Calculated properties

C10H2N4O8Pb3 (C2/c)
functional: r2SCAN+rVV10
mean atomic volume: 12.9 Å³ per atom
experiment: volume 13.23 Å³/atom (273 K, diffraction)

Ni7Cu4Zn (P-1)
functional: r2SCAN
mean atomic volume: 10.9 Å³ per atom